DFT results

HSE12s gives cubic diamond (C) (-1.2% uniaxial strain along [111]) a calculated lowest direct band-gap energy E_dir of 7.117 eV. When unstrained C (Fd-3m) is measured, the smallest direct gap is 7.3 eV (ultraviolet reflectance with Kramers-Kronig analysis). HSE06 hybrid DFT predicts that ordered Mg0.5Zn0.5O (space group No. 59) (+2% biaxial strain in the (100) plane) has a calculated lowest direct band-gap energy E_dir of 4.404 eV. Experiment gives Mg0.5Zn0.5O (alloy, P63mc) a band gap of 4.5 eV (film). HSE06 hybrid DFT predicts that ordered In0.8Al0.2Sb (space group No. 160) has a calculated lowest direct band-gap energy E_dir of 0.576 eV. HSE06 hybrid DFT gives CdB2GeO6 (space group No. 148) (on the lattice of MgB2GeO6) a calculated lowest direct band-gap energy E_dir of 6.758 eV. r2SCAN meta-GGA gives ordered Ga0.5Al0.5N (space group No. 166) (at 4 GPa) a calculated lowest direct band-gap energy E_dir of 3.681 eV. HSE06+D3(BJ) predicts that MgVPO2F8 (space group Cm) has a calculated lowest direct band-gap energy E_dir of 4.043 eV. HISS predicts that Ca3SeC3 (space group P-6m2) has a calculated lowest direct band-gap energy E_dir of 3.094 eV. DFT-LDA predicts that K5H4Br (space group No. 71) has a calculated lowest direct band-gap energy E_dir of 3.271 eV. RS-DDH gives chalcopyrite LiInSe2 a calculated lowest direct band-gap energy E_dir of 2.864 eV. Experimentally, LiInSe2 (Pna21) has a band gap of 2.85 eV. M08-HX predicts that InAlAsSb (space group No. 115) has a calculated lowest direct band-gap energy E_dir of 2.925 eV. HSE12 gives NaZn2GaO4 (space group No. 121) (+2% biaxial strain in the (110) plane, other dimensions held) a calculated lowest direct band-gap energy E_dir of 3.721 eV. RS-DDH predicts that cubic BaSnO3 (space group No. 221) has a calculated lowest direct band-gap energy E_dir of 3.490 eV. Experiment gives it a smallest direct gap of 3.57 eV (cubic perovskite, single crystal, 300 K, STEM-EELS).